Calculated properties

At the r2SCAN meta-GGA level, Sr₁₂GdBi₁₀Cu₁₂ScS₃₆ in No. 6 shows a calculated bandgap of 1.3 eV.

At the r2SCAN+rVV10 level, CaBi₂O₆ (calcium bismuth oxide) in No. 136 shows a D_calc of 7.31 g/cm³ and a cohesive energy of 4.23 eV/atom.

According to HSE06 hybrid DFT, MgNi₄Th₆N₁₁ (magnesium nickel thorium nitride) in No. 71 has a calculated bandgap of 0.0 eV.

As measured, Nb2O5 (P2/m) has a shear modulus of 58.5 GPa (polycrystal, 295 K, sonic resonance). As measured, Nb2O5 (phase not stated) has a Young's modulus of 150 GPa (ceramic, 293 K, hot pressed, approximate value). According to r2SCAN meta-GGA, B-Nb2O5 in C2/c has a rigidity modulus of 64 GPa and an elastic modulus of 162 GPa.

At the r2SCAN meta-GGA level, CsSc4FeOsTe2 in Cmmm shows an enthalpy of formation of -0.7 eV/atom.

At the r2SCAN+rVV10 level, CuGaTeSe in No. 24 shows an elongation ratio of the Wulff shape of 1.11, a flatness of the equilibrium crystal shape of 1.04, an area fraction of the dominant facet family in the Wulff shape of 30 %, an average surface energy of the equilibrium crystal shape of 0.53 J/m2, an E_form (5 nm NP) of -0.313 eV/atom and a sphericity of the Wulff shape of 0.93.

Experiment gives Au (Fm-3m) a density of 19290 kg/m³ (293 K, pure) and a cohesive energy of 88 kcal/mol (sublimation enthalpy). According to r2SCAN+rVV10, Au in Pmmm has a D_calc of 17.75 g/cm³, a cohesive energy of 3.75 eV/atom and a density of states at the Fermi energy of 0.258 per eV per atom.

According to r2SCAN meta-GGA, the (001) surface plane of Cs₂Li₄Se₂S in No. 139 has a semilocal IP of 1.85 eV and an electron affinity χ from a semilocal functional of -1.19 eV.

At the r2SCAN meta-GGA level, the (011) surface of ScFeCo in Imma shows a γ_surf of 2.2 J/m2.

According to r2SCAN meta-GGA, YZr3N4 in P63/mmc has a mean atomic volume of 13 Å³/atom.

According to derived from HSE06, and from the study of doping limits (r2SCAN, against HSE06's band edges), LiZn₆Al₁₇Te₃₂ (lithium zinc aluminum telluride) in No. 3 has an energy difference between the n-type and p-type doping limits of 0.66 eV.

According to r2SCAN meta-GGA, NbGe₂ (niobium digermanide) in No. 139 has a compression modulus of 152 GPa.

According to r2SCAN meta-GGA, Ru₁₄B₉ (ruthenium boride) in No. 174 has a mean atomic volume of 11 Å³/atom.

At the G0W0 with spin-orbit coupling level, CdSiTe₃ in No. 122 shows a calculated bandgap of 2.1 eV.

At the r2SCAN meta-GGA level, Sc₂Mg₂Zr₄Nb₂Al₉ in No. 187 (remark: the magnetic order is undecided) shows a magnetization M of 0.1 Bohr magnetons per atom.

At the r2SCAN+U level, ZnNiMn3O8 in R-3m shows a mean atomic volume of 11 Å³/atom.